crystal  symmetry  system  functional  remark  result  experiment
CuY$_3$GeSe$_7$  P6$_3$  -  DFT-HSE06  -  theoretical largest spacing between adjacent energy levels near the Fermi level 2.097 eV; theoretical ε(lowest unoccupied) − ε(highest occupied) 2.097 eV  -
RuLaSbO$_6$  P312  Bi replacing Ru (Bi$_{\mathrm{Ru}}$), on 1 of 6 sublattice sites  HSE12  -  theoretical largest spacing between adjacent energy levels near the Fermi level 0.954 eV; theoretical ε(lowest unoccupied) − ε(highest occupied) 0.000 eV; total spin magnetic moment of the cell 11 μ_B; largest single-site spin moment (m$_{max}$) 1.623 μ_B  -
TeSO4  Ima2  -  DFT-PBEsol  -  volume per atom 14.8 Å³/atom  -
ZnAgHf (10$\bar{1}$0) surface  P$\bar{6}$2m  20.1 Å thick layer  HSE12s  -  theoretical band gap 0.00 eV  -
Ca$_3$AsP$_2$  P$\bar{6}$2m  neutral antisite Ca on the As sublattice (Ca$_{\mathrm{As}}$), 36-atom supercell, referenced to the pure elements  AM05  doubtful: it includes the strain energy of another functional's geometry  energy of formation 3.65 eV  -
PdPt$_3$Hf$_2$  -  (110)-oriented film, film thickness ~7 Å  DFT-PBEsol  -  vacuum work function 4.55 eV  -
CoBaP$_2$O$_7$  P$\bar{1}$  -  PBEsol+DMFT  -  maximum dynamically screened moment of a d shell in the paramagnetic state 2.892 μ_B; maximum instantaneous local moment of a d shell 2.912 μ_B  -
KSO4  P-1  -  vdW-DF-cx  -  volume per atom 14.4 Å³/atom  volume 14.60 Å³/atom (diffraction)